DFT results

We ran PBEsol on Zn₄SeS₃Br₄ (P1) and found that its atomic volume is 24.1 Å³ per atom.
When Sr2N2Cl (C2/c) (-2% biaxial strain in the (001) plane) is calculated with HSE06, the atomic volume is 19.4 Å³ per atom.
We ran HSE06 on BaIr (R-3m) (at 4 GPa) and found that its atomic volume is 27.6 Å³ per atom.
When Ag2CdTiS2Se2 (Fmm2) is calculated with PBEsol, the atomic volume is 23.9 Å³ per atom.
When the sodium thallium indium bromide NaTl₂InBr₄ (P2/m) is calculated with r2SCAN, the atomic volume is 34.5 Å³ per atom.
When Ti3MoC2N2 (P4mm) is calculated with PBEsol, the atomic volume is 9.7 Å³ per atom.
When intermetallic MgCo (P4/mmm) is calculated with HSE06, the atomic volume is 16.1 Å³ per atom. Experimentally, MgCo (Fd-3m) has a volume of 15.57 Å³/atom (diffraction).
We ran optPBE-vdW on Heusler MnPd₂Ge (Fm3̄m) and found that its atomic volume is 15.2 Å³ per atom.
We ran PBEsol on Cs₃Bi₂Br₉ perovskite and found that its atomic volume is 38.0 Å³ per atom. In experiments on it, the volume is 38.79 Å³/atom (diffraction).
We ran PBEsol+D3(BJ) on BaMgAl3 (I-4m2) (+2% uniaxial strain along [100]) and found that its atomic volume is 23.8 Å³ per atom.
When Ta₄Se₃S₅ (Cm) is calculated with rVV10, the atomic volume is 21.1 Å³ per atom.
We ran r²SCANh on RbCa₃ZnPAs₂ (Pmm2) and found that its atomic volume is 31.1 Å³ per atom.
When the hafnium zirconium oxide HfZr₃O (Pm3̄m) is calculated with r2SCAN, the atomic volume is 18.6 Å³ per atom.
When the barium lead tin fluoride BaPbSn₂F₈ (Imm2) is calculated with HSE06, the atomic volume is 18.9 Å³ per atom.
We ran PBEsol on the lanthanum zirconium niobium oxide LaZr₂NbO₈ (I4̄) and found that its atomic volume is 12.3 Å³ per atom.
We ran PET-OMat-S (machine-learned potential) on the strontium nickel silicide SrNi₂Si (R3̄m) and found that its atomic volume is 18.5 Å³ per atom.